Calculated properties

## AlGaIn2As4 in Pmm2, -1.6% biaxial strain in the (100) plane
GGA-PBEsol results
remark: doubtful: the gap is so narrow that the bands may be inverted
effective mass of electrons: 0.03 m_0

## MoWSeTe3 in P3m1, at 2 GPa
LDA results
computed minimum direct band gap: 0.837 eV

## AuTe2I in Pmma, -3% biaxial strain in the (010) plane
GGA-PBEsol results
mean atomic volume: 28.6 Å^3/atom
measured: unstrained AuTe2I (Pmma): volume 30.24 Å³/atom (diffraction)

## CdSrOTe in Cmcm
revPBE+D3(BJ) results
direction-averaged hole mass mh (harmonic mean): 0.189 m_0

## InF3 in Pm-3m, -3% biaxial strain in the (110) plane, other dimensions held
HSE06@PBE results
computed minimum direct band gap: 6.924 eV
measured: unstrained InF3 (R-3c): band gap 8.2 eV

## LiVAsO5 in Pnma, +1.5% uniaxial strain along [100]
SevenNet-0 (machine-learned potential) results
E_strain: 0.342 meV atom⁻¹
applied uniaxial stress (σ > 0 for tension): 0.571 GPa

## tetragonal BaTiO3 in P4mm, +2% uniaxial strain along [100]
SevenNet-l3i5 (machine-learned potential) results
remark: without LO-TO splitting
top zone-centre optical mode: 549 cm⁻¹
measured: unstrained BaTiO3 (P4mm): highest zone-centre phonon 515 cm⁻¹ (single crystal, Raman)

## PtNi in P-6m2
r²SCAN results
mean atomic volume: 13.3 Å^3/atom

## WMo3Te8 in P-6m2, +1% uniaxial strain along [1-100]
rVV10 results
mean atomic volume: 26.7 Å^3/atom

## GaIn2NSb2 in Imm2
PET-OMat-S (machine-learned potential) results
remark: doubtful: it relaxed to a cell whose proportions differ from the given one's by over 8%
formation enthalpy: 0.08 eV per atom

## GaInSSe, two-dimensional (2D) nanosheet
LDA results
remark: doubtful
electron affinity χ: 5.15 eV

## PdNiSi in P3m1, +1.5% uniaxial strain along [1-100]
AM05+SOC results
computed bandgap energy: 0.00 eV

## Pd2Co3Fe in P3m1
GGA-PBE results
computed bandgap energy: 0.00 eV

## ordered In0.5Ga0.5P in Cm, at 1 GPa
PBE+D3 results
direction-averaged hole mass mh (harmonic mean): 0.174 m_0

## In2GeSnO7 in Cm
SevenNet-0 (machine-learned potential) results
remark: without LO-TO splitting
top zone-centre optical mode: 871 cm⁻¹

## zinc-blende GaAs
GW (G0W0@LDA) results
computed minimum direct band gap: 1.207 eV
measured: band gap 1.4 eV (cubic, 298 K)

## Ni2Co4MoTa in Amm2
LDA results
mean atomic volume: 11.1 Å^3/atom

## orthorhombic GeS in Pnma
rev-vdW-DF2 results
mean atomic volume: 21.0 Å^3/atom
measured: volume 20.54 Å³/atom (diffraction)

## NiFe2Co2 in I4mm
MEAM (force field) results
mean atomic volume: 11.4 Å^3/atom

## NiPO3, sheet
HSE06 results
remark: not the ground state
computed bandgap energy: 4.11 eV

## NbZrN2 in P-6
GGA-PBEsol results
formation enthalpy: -1.47 eV per atom

## Ni2Na2CS in P4mm, -1% biaxial strain in the (001) plane
PET-MAD-S 1.6 (machine-learned potential) results
remark: doubtful: it relaxed to a cell whose proportions differ from the given one's by over 8%
E_strain: 0.901 meV atom⁻¹
mean in-plane normal stress in the tension-positive convention: -1.010 GPa

## Ga2NP in P3m1
r2SCAN+rVV10 results
density of electronic states g(E) within roughly 0.2 eV on either side of the Fermi level: 0.066 states/eV per atom

## AuCu3-type Ga3Sc
r²SCAN results
mean atomic volume: 16.9 Å^3/atom
measured: volume 17.17 Å³/atom (diffraction)